Q: What does r2SCAN give for AgTlI4 (space group I-4, tetragonal) (at 3 GPa)?
A: The volume per atom is 35.8 A^3/atom.

Task: estimate the HISS result for La3BiO3 (space group C2/m).
Answer: volume per atom 22.4 A^3/atom

Q: What does r2SCAN+rVV10 give for Ba8Ni3Pt (space group R-3m, rhombohedral)?
A: The volume per atom is 42.3 A^3/atom.

Task: estimate the rVV10 result for YSbSe4 (space group P-1) (at 0.5 GPa).
Answer: volume per atom 28.8 A^3/atom

Q: What does PBEsol give for Ba2AlSi3 (space group Imm2)?
A: The volume per atom is 25.1 A^3/atom.

Task: estimate the r2SCAN+D3(BJ) result for CsLi5Bi2 (space group P3m1, trigonal).
Answer: volume per atom 28.0 A^3/atom

Q: What does r2SCAN give for indium monotelluride (InTe) (space group Fm-3m, cubic) ((111) in-plane biaxial strain of +2.4%)?
A: The volume per atom is 30.9 A^3/atom.
Experiment gives unstrained InTe (Fm-3m) a volume of 29.22 Å³/atom (diffraction).

Task: estimate the r2SCAN result for Sn5Si3 (space group Cm, monoclinic).
Answer: volume per atom 29.1 A^3/atom